IrTe₆Cl₃ (R3̄c) by r2SCAN+rVV10 → volumetric mass density 6.06 g/cm³, formation energy ΔEcp relative to the most competing phases -18 meV per atom, cohesive energy (E_coh) 3.11 eV/atom
RbLuTe₂ (R3̄m) by DFT (PBE) → total magnetic moment per atom 0.00 μ_B/atom
NdMnSbO (P4/nmm) by r2SCAN meta-GGA (remark: 4f moments left out) → total magnetic moment per atom 0.00 μ_B/atom
CrNiP (Pnma) by r2SCAN meta-GGA → maximum local magnetic moment 2.83 Bohr magnetons, magnetization 0.99 T, absolute value of the spin polarization at EF 75 % [experiment: net moment 0.272 μB/atom (with 9.7% by weight of a second CrNiP phase, at 4.2 K, from an Arrott plot of magnetisation, on a polycrystal)]